First-principles data

crystal; space group; system; expt.; functional; remark; result
ordered PtGe0.25Si0.75; No. 6; under uniaxial strain of -1.5% in the [010] direction, other dimensions fixed; -; WC; -; average DOS within approximately ±0.2 eV of the Fermi level 0.228 states/eV per atom
AlNbB4; No. 47; -; -; PET-OMat-S (machine-learned potential); without LO-TO splitting; highest phonon wavenumber at q = 0 (without LO–TO splitting) 944 1/cm
MoZrN2; No. 164; +3% (11-20) biaxial strain, out-of-plane dimension fixed; -; r²SCAN+rVV10; doubtful; average electron speed at the Fermi level 3.329 10⁵ m/s
TiCu2O4; No. 227; at 10 GPa; -; r2SCAN meta-GGA; -; "average DOS within approximately ±0.4 eV of the Fermi level 0.576 states/eV per atom; degree of spin polarisation around E_F -99.77 %; largest atomic spin magnetic moment 0.683 μ_B"
CaSrPI; No. 123; -; -; DFT (PBEsol); -; atomic volume 30.0 A^3/atom
SnAg6Sb; No. 25; (001) biaxial strain, ε = +3%; -; DFT (PBE); -; "average DOS within approximately ±0.2 eV of the Fermi level 0.277 states/eV per atom; average in-plane stress (σ_xx + σ_yy)/2 (tensile > 0) 2.276 GPa"
Al4ZnMgSe8; No. 216; -; -; HSE06@PBE; -; calculated energy gap 2.51 eV
ordered Sn0.5Si0.5C; No. 156; -; -; DFT (PBEsol); -; "a-axis length 3.324 Å; cell parameter along the c axis 16.39 Å; density ρ 5.426 g/cc; mean nearest-neighbor separation 1.964 Å"
elpasolite Rb2NaYF6; Fm-3m; -; -; PET-MAD-S 1.6+D3(BJ) (machine-learned potential); -; "longitudinal sound velocity v_l (polycrystalline) 4.218 km/s; transverse sound velocity v_t of the polycrystalline aggregate 2.308 km/s; Debye temperature from elastic constants 298.3 K"
t-ZrO2; -; (110) biaxial strain, ε = +1.5%; ZrO2 (tetragonal, P42/nmc): smallest direct gap = 5.87 eV (film, nanostructure, 5 nm layers in Al2O3 nanolaminate, Al2O3 absorption subtracted, optical transmission and reflection); HSE06@PBE; -; calculated E_g (direct) 6.066 eV
Ti2ZrN3; No. 65; -; -; MS2; doubtful: it includes the strain energy of another functional's geometry; E_f -1.79 eV per atom
ZnBe3O4; No. 121; (001) biaxial strain, ε = +0.5%; -; PET-MAD-S 1.6 (machine-learned potential); -; "elastic strain energy 0.325 meV atom⁻¹; average in-plane stress (σ_xx + σ_yy)/2 (tensile > 0) 1.307 GPa"
Al2ZnNiBe2; No. 6; at 8 GPa; -; DFT-LDA; -; average DOS within approximately ±0.4 eV of the Fermi level 0.307 states/eV per atom
W4K3O12; No. 229; under uniaxial strain of +2% in the [001] direction, other dimensions fixed; -; r2SCAN meta-GGA; -; calculated energy gap 0.00 eV
AlYO3; No. 156; -; AlYO3 (P63/mmc): volume = 12.34 Å³/atom (diffraction); SevenNet-0+D3(BJ) (machine-learned potential); -; atomic volume 11.7 A^3/atom
Ga5Al3N8; Cm; -0.75% uniaxial strain along [001]; -; GLLB-SC; -; m_e* 0.25 mₑ
AgRe; No. 65; -; -; r2SCAN meta-GGA; -; "average DOS within approximately ±0.2 eV of the Fermi level 0.685 states/eV per atom; average electron speed at the Fermi level 6.203 10⁵ m/s"
PbSi7C8; No. 160; (0001) biaxial strain, ε = -1%; -; PET-OMat-S (machine-learned potential); -; atomic volume 11.2 A^3/atom
zinc-blende InP; F-43m; -0.5% uniaxial strain along [110]; unstrained InP (F-43m): density = 4.787 g/cm³ (300 K); DFT (PBEsol); -; "density ρ 4.777 g/cc; mean nearest-neighbor separation 2.542 Å; minimum distance from In to its nearest neighbors 2.542 Å; maximum first-shell In–neighbour separation r_max 2.545 Å; mean transverse strain ε_trans 0.140 %"
InGaP2; Pmn21; -0.75% biaxial strain in the (001) plane; -; DFT (PBE); doubtful; total (electronic + ionic) dielectric constant 13.9
Nb2S5; No. 139; -; -; SevenNet-l3i5 (machine-learned potential); -; elastic stiffness c44 7.92 GPa
ordered In0.5Ga0.5O; No. 160; -; -; MACE-MPA-0 (machine-learned potential); doubtful: it includes the strain energy of another functional's geometry; E_f -1.41 eV per atom
GdNi2B2C; I4/mmm; -; a = 3.575, c = 10.354 Å (diffraction); DFT (PBEsol); -; "density ρ 7.994 g/cc; mean nearest-neighbor separation 1.853 Å; a-axis length 3.549 Å; cell parameter along the c axis 10.17 Å; Gd-site bond length averaged over the 4 nearest neighbours 2.510 Å"
ordered Mo0.5W0.5O3; No. 123; (001) biaxial strain, ε = +0.5%; -; DFT (PBEsol); without LO-TO splitting; highest phonon wavenumber at q = 0 (without LO–TO splitting) 967 1/cm